Calculated properties

compound  symmetry  case  functional  volume [Å³/atom]  lab value
SiSTe  R-3m  (0001) plane strained biaxially by +1.5%  vdW-DF3-opt2  22.9  -
PtSn2  Pnnm  -  PET-MAD-S 1.6 (machine-learned potential)  23.2  PtSn2 (Fm-3m): volume = 22.19 Å³/atom (diffraction)
YScIn2N4  C2/m  (001) plane strained biaxially by -1.2%  r2SCAN+rVV10  12.5  -
InGa2AlP2As2  Cm  -  LDA  22.2  -